{"formula": "Tl2SiF6", "sg": "Fm-3m", "case": "on the lattice of Cs2SiF6", "xc": "PBEsol", "computed smallest direct gap [eV]": 4.971}
{"formula": "RbTaO3", "sg": "Pm-3m", "lab value": "RbTaO3 (C2/m): volume 16.53 Å³/atom (diffraction)", "xc": "LDA", "volume [Å³/atom]": 12.7}
{"formula": "Li2HgSiSe2Te2", "sg": "Fmm2", "case": "under +3.6% shear between [010] and [100]", "xc": "r²SCAN", "remark": "without LO-TO splitting", "top optical phonon [cm-1]": 403}
{"formula": "CaMgSe2", "sg": "R3m", "xc": "r²SCAN", "computed band gap [eV]": 2.61}
{"formula": "VPd2Cu", "sg": "I4/mmm", "xc": "PBEsol", "energy of formation [eV/atom]": -0.21}
{"formula": "Rb2RuBr6", "sg": "Fm-3m", "xc": "LDA", "remark": "doubtful: it includes the strain energy of another functional's geometry", "energy of formation [eV/atom]": -1.25}
{"formula": "BaHfRhP2", "sg": "F222", "xc": "r2SCAN-L", "volume [Å³/atom]": 22.1}
{"formula": "SrRh2B2N", "sg": "I4/mmm", "case": "at p = 2.5 GPa", "xc": "LDA", "density of states within about 0.2 eV of the Fermi level [states/eV per atom]": 0.257}